Simulation summary

MoGeO4 in P-42_1m
functional: PBEsol+SOC
density of electronic states g(E) within roughly 0.4 eV on either side of the Fermi level: 0.343 states/eV per atom
largest atomic spin magnetic moment: 1.398 Bohr magnetons
maximum absolute site-resolved orbital moment m_orb: 0.054 Bohr magnetons

β-lutetium pyrosilicate
functional: HSE06
calculated energy gap: 6.5 eV
observed: optical gap 7.15 eV (10 K, exciton peak in synchrotron VUV luminescence excitation)